DFT results

| crystal | measured | theory | remark | highest zone-center phonon [cm-1] |
|---|---|---|---|---|
| gray Se | highest zone-centre phonon 233 cm⁻¹ (trigonal, vibrational spectroscopy) | optB88-vdW | doubtful: it relaxed to a cell whose proportions differ from the given one's by over 8%; without LO-TO splitting | 199 |